Calculated properties

PET-MAD-S 1.6 (machine-learned potential) run on TaVS5 in P2/m (remark: without LO-TO splitting) finished: ω_max(Γ) = 467 cm^-1
AM05 run on ordered Si1.5Ge0.5C in P3m1 finished: theoretical band gap = 0.00 eV
PW91 run on AgBiPCl in Pmn21 finished: theoretical lowest direct band-gap energy E_dir = 0.704 eV
PET-OMat-S (machine-learned potential) run on Cu3Sn in P6_3/mmc finished: volume = 14.5 A^3/atom [expt.: Cu3Sn (Cmcm): volume = 14.29 Å³/atom (293 K, diffraction)]